DFT results

At the r²SCAN+D3(BJ) level, triclinic C22H8S6 in No. 2 (at 1 GPa) shows a volume of 11.2 Å³ per atom. Experiment gives C22H8S6 (P-1) at ambient pressure a volume of 12.17 Å³/atom (298 K, diffraction).
At the LDA level, InAlS2 in I-42d shows a theoretical smallest direct gap of 1.767 eV.
According to r²SCAN, orthorhombic Fe5Co6Pb in No. 71 has a net magnetic moment of 2.15 μB per atom.
According to SevenNet-0+D3(BJ) (machine-learned potential), triclinic HgGaCl4 in No. 2 has a formation energy of -1.10 eV per atom.
At the HSE06+D3(BJ) level, monoclinic C16H6S6 in No. 15 (at 2 GPa) shows a mean electron effective mass of 2.28 electron masses.
At the PBEsol level, Fe2CoNi5 in Pmmm (+2.4% uniaxial strain along [001], other dimensions held) shows a net magnetic moment of 1.29 μB per atom.
At the HSE06 level, BeCdHgSe3 in P3m1 (-0.5% biaxial strain in the (0001) plane) shows a strain normal to the (0001) plane of 0.340 %.
At the r²SCAN level, Zr3IrCoNiAl3 in P-6 (+3.6% biaxial strain in the (0001) plane) shows a volume of 16.5 Å³ per atom.
At the PET-OMAD-S (machine-learned potential) level, trigonal Ga3B3As4Bi2 in No. 156 (+3% uniaxial strain along [11-20]) shows a volume of 20.6 Å³ per atom.
At the PET-OMAD-S (machine-learned potential) level, tetragonal TaTcIrAl in No. 131 shows a lowest optical phonon at the zone centre (negative if imaginary) of 104.6 cm⁻¹.
According to B3PW91, scheelite-type barium molybdate(VI) (+3% biaxial strain in the (001) plane) has a theoretical smallest direct gap of 5.963 eV. Measurements on unstrained BaMoO4 (scheelite, I41/a) find an optical gap of 4.3 eV (powder, solid-state synthesis at 900 C, crystallite size 154 nm, UV-Vis absorption).
According to optB86b-vdW, monoclinic Mo2NiAs in No. 11 has a density of states within about 0.2 eV of the Fermi level of 0.572 states/eV per atom.